Calculated properties

Bi4Cd2GaTa (No. 25) / PBE0 / calculated band gap: 0.00 eV
Cs2AgSbCl6 double perovskite (Fm-3m), +3.6% shear strain between [110] and [001] / GGA-PBEsol / calculated band gap: 1.08 eV
In8Te3Se3S2 (Pm) / PBE0@PBE / calculated band gap: 1.57 eV
51R-CSi, +1.5% strain applied along the [0001] axis / GGA-PBEsol / calculated band gap: 1.82 eV; vs measured: unstrained CSi (6H): band gap 3.0 eV (indirect, approximate)
MgN2Si (No. 166) / GGA-PBEsol / calculated band gap: 4.26 eV; vs measured: MgN2Si (wurtzite-type superstructure, orthorhombic, Pna21): band gap 5.6 eV (powder, X-ray absorption and emission spectroscopy)
Cs2WF4Cl2 (P4/mmm) / GGA-PBE / calculated band gap: 0.00 eV
SbTe3Tl3 (No. 160) / GGA-PBE / calculated band gap: 0.58 eV
P3Sb2Tl (No. 187) / DFT-LDA / calculated band gap: 0.00 eV